{"formula": "Fe2AlB2", "sg": "#127", "xc": "DFT (r2SCAN)", "remark": "not an altermagnet", "spin polarisation of a current along its best direction [%]": 0.00, "largest altermagnetic splitting [eV]": 0.00, "mean altermagnetic splitting [eV]": 0.000}
{"formula": "SrFe2SiO5", "sg": "#14", "xc": "r2SCAN+U", "formation energy [eV per atom]": -2.48}
{"formula": "K2CdO(O2)", "sg": "#9", "xc": "hybrid DFT (HSE06)", "calculated least direct gap [eV]": 2.97, "calculated band gap with spin-orbit coupling [eV]": 2.97}
{"formula": "RhBi2", "sg": "P21/c", "xc": "r2SCAN+rVV10", "volume [Å³ per atom]": 24.4, "lab value": "volume = 24.14 Å³/atom (diffraction)"}
{"formula": "Cu2FeAlO4", "sg": "R-3m", "xc": "r2SCANh", "calculated least direct gap [eV]": 1.36, "density [g/cm³]": 5.40, "energy above competing phases [meV/atom]": 28}
{"formula": "HfFe3Ag2As4", "sg": "#6", "xc": "r2SCAN+rVV10", "formation energy [eV per atom]": -0.25}
{"formula": "Zr2TiGe3N8", "sg": "#11", "xc": "DFT (r2SCAN)", "magnetic moment [μB per atom]": 0.00}
{"formula": "Li3ZnGaS4", "sg": "#8", "case": "spin-unpolarized", "xc": "DFT (r2SCAN)", "density [g/cm³]": 2.82, "cohesive energy [eV/atom]": 3.51}
{"formula": "FeScSb2O6", "sg": "#27", "xc": "r2SCAN+U+rVV10", "volume [Å³ per atom]": 13.8}
{"formula": "Cd3CoFeCr7S16", "sg": "#186", "xc": "DFT (r2SCAN)", "volume [Å³ per atom]": 18.9}
{"formula": "Pu5AgHg2", "sg": "#224", "xc": "DFT (r2SCAN)", "remark": "the magnetic order is undecided", "largest atomic moment [μB]": 5.72, "magnetisation [T]": 0.00, "size of the spin polarisation at Fermi level [%]": 0.00, "lead of parallel spins over the best other order [meV per magnetic atom]": -2}
{"formula": "Zn3InBi3", "sg": "#21", "xc": "r2SCAN+rVV10", "formation energy [eV per atom]": 0.14}
{"formula": "Li2B3O4N", "sg": "I-4m2", "xc": "DFT (r2SCAN)", "volume [Å³ per atom]": 6.8}
{"formula": "ZnBe2Se3", "sg": "#5", "xc": "r2SCAN+rVV10", "volume [Å³ per atom]": 18.7}
{"formula": "NiCoTe3", "sg": "R-3m", "xc": "r2SCAN+rVV10", "magnetic moment [μB per atom]": 0.00}
{"formula": "Sr2SiO4", "sg": "#139", "xc": "DFT (r2SCAN)", "bulk modulus [GPa]": 141}